trigonal Al1 Hf1 Nb1 O6 [P-31c, no. 163] | SevenNet-0 (machine-learned potential) | formation energy -2.86 eV atom⁻¹
orthorhombic ordered Ba0.5Ca0.5IrGe3 [Amm2, no. 38] | optB88-vdW (remark: doubtful: it includes the strain energy of another functional's geometry) | formation energy -0.46 eV atom⁻¹
trigonal C6 Si3 Ta1 Zr2 [P3m1, no. 156] | vdW-DF2 (remark: doubtful: it includes the strain energy of another functional's geometry) | formation energy -0.12 eV atom⁻¹
Cu2HgPbS2Se2 [Fmm2] | DFT-PBEsol | formation energy -0.21 eV atom⁻¹
YInOSe2 [P4/nmm] | DFT-HSE06 | formation energy -1.92 eV atom⁻¹
orthorhombic Cr6 Hf2 Ta3 Zr1 [Cmmm, no. 65] | optB88-vdW (remark: doubtful: it includes the strain energy of another functional's geometry) | formation energy 0.10 eV atom⁻¹
orthorhombic Bi1 La4 O4 Sb1 [Cmmm, no. 65] | r²SCAN+D3(BJ) | formation energy -2.97 eV atom⁻¹
hexagonal Co6 Mg1 P4 [P-6m2, no. 187] | DFT (LDA) | formation energy -0.80 eV atom⁻¹
tetragonal Ge4 Ta3 V4 W1 [I4mm, no. 107] | DFT-r2SCAN | formation energy -0.31 eV atom⁻¹
monoclinic La3 O12 Si2 Y2 [C2/m, no. 12] | BEEF-vdW (remark: doubtful: it includes the strain energy of another functional's geometry) | formation energy -3.19 eV atom⁻¹
HgTl2PbBr4 [C2/m] | PBEsol+D3(BJ) (remark: doubtful: it includes the strain energy of another functional's geometry) | formation energy -0.83 eV atom⁻¹
tetragonal Mo3 N4 Nb1 [I4/mmm, no. 139] | PET-OMAD-S (machine-learned potential) | formation energy -0.46 eV atom⁻¹
orthorhombic La1 Si2 Y1 [Amm2, no. 38] | SCAN | formation energy -0.81 eV atom⁻¹
trigonal In7 Zn2 [P-31m, no. 162] | DFT-r2SCAN (remark: doubtful: it relaxed to a cell whose proportions differ from the given one's by over 8%) | formation energy 0.06 eV atom⁻¹
Ti2Pt2NiCuAl2 [P-4m2] | DFT-PBEsol | formation energy -0.76 eV atom⁻¹
rhombohedral Ag1 Cu2 Sn4 [R-3m, no. 166] | DFT-PBEsol | formation energy -0.03 eV atom⁻¹
tetragonal Al2 La1 Sc1 [P4/mmm, no. 123] | BEEF-vdW | formation energy -0.40 eV atom⁻¹
monoclinic O8 S1 Se1 W2 [Cm, no. 8] | DFT-PBEsol | formation energy -1.40 eV atom⁻¹
monoclinic Cs1 Pb1 Rb1 S4 Zn2 [Cm, no. 8] | PET-OMAD-S (machine-learned potential) | formation energy -0.91 eV atom⁻¹
hexagonal Ag1 Te1 Tl1 [P-6m2, no. 187] | DFT-PBEsol | formation energy -0.13 eV atom⁻¹; vs experiment: Ag1 Te1 Tl1 (Pnma): formation enthalpy = -64 kJ/mol, or -0.22 eV per atom (at 298 K, by electromotive force measurements)
trigonal Al1 H1 Sn1 Sr1 [P3m1, no. 156] | RPA@r²SCAN | formation energy -0.54 eV atom⁻¹
tetragonal O4 Si1 Zn2 [I-42m, no. 121] | DFT-HSE06 | formation energy -2.18 eV atom⁻¹; vs experiment: O4 Si1 Zn2 (R-3): formation enthalpy = -1636.7 kJ/mol (298 K)
monoclinic ordered MgSbS2Br0.5Cl0.5 [Cm, no. 8] | DFT-PBEsol | formation energy -1.00 eV atom⁻¹
rhombohedral ordered Cd0.8Hg0.2S [R3m, no. 160] | r²SCAN+rVV10 (remark: doubtful: it includes the strain energy of another functional's geometry) | formation energy -0.69 eV atom⁻¹
orthorhombic Ag1 Pd1 Ti4 [Cmmm, no. 65] | r²SCAN+SOC | formation energy -0.24 eV atom⁻¹
rhombohedral Li1 Na1 O6 Te1 Ti1 [R3, no. 146] | r²SCAN+D3(BJ)-ATM | formation energy -2.18 eV atom⁻¹
hexagonal Ni1 Si1 Ta1 [P-62m, no. 189] | DFT-HSE06 (remark: doubtful: it includes the strain energy of another functional's geometry) | formation energy -0.65 eV atom⁻¹
monoclinic C2 Ta3 V1 [Pm, no. 6] | DFT-HSE06 (remark: doubtful: it includes the strain energy of another functional's geometry) | formation energy -0.70 eV atom⁻¹
Ge2BiNbO6 [R3] | vdW-DF2 | formation energy -1.91 eV atom⁻¹
orthorhombic Ge1 Zn1 [Cmc2_1, no. 36] | DFT-PBEsol | formation energy 0.21 eV atom⁻¹
V2In [I4/mmm] | RPA@r²SCAN | formation energy -0.02 eV atom⁻¹
SrPd2Ga [R-3m] | DFT-r2SCAN | formation energy -0.74 eV atom⁻¹